Simulation summary

tetragonal Cs2AgSbTe4 [I-42m] by r²SCAN+rVV10 → calculated band gap 0.44 eV
cubic LiPtBi [F-43m] by r2SCAN → calculated band gap 0.00 eV
tetragonal Rb2KInF6 by HSE06 → calculated band gap 7.63 eV
orthorhombic K2AuAs [Cmcm] by HSE06 → calculated band gap 1.56 eV
HgAsO3 [P-31m], start: HSE06 by G0W0@HSE06 with spin-orbit coupling → calculated band gap 3.74 eV
monoclinic KTlTe3 [C2/c] by HSE06 → calculated band gap 1.21 eV
orthorhombic Au2SO4 [Ccce] by HSE06 → calculated band gap 2.15 eV
tetragonal LiTlSe2 [I-4m2] by G0W0 with spin-orbit coupling → calculated band gap 1.18 eV
NaCd4P3 [R-3m] by HSE06 → calculated band gap 0.59 eV [measured: NaCd4P3 (R-3m): band gap = 1.0 eV (nanostructure, diffuse reflectance)]
orthorhombic Cs2ThO3 [Cmc21] by HSE06 → calculated band gap 4.00 eV
Sr4I5F3 [P-62m] by HSE06 → calculated band gap 4.31 eV
hexagonal Sc2OS [P63/mmc] by r2SCAN → calculated band gap 0.00 eV
KInO [R3m] by r²SCAN+rVV10 → calculated band gap 0.73 eV
tetragonal AgAlH4 [I-4] by HSE06 → calculated band gap 4.30 eV
orthorhombic NaSb [Cmcm] by r²SCAN+rVV10 → calculated band gap 0.00 eV [measured: NaSb (monoclinic, P21/c): band gap = 0.8 eV (approximate)]
monoclinic InIBr2Cl2 [C2/m] by HSE06 → calculated band gap 1.97 eV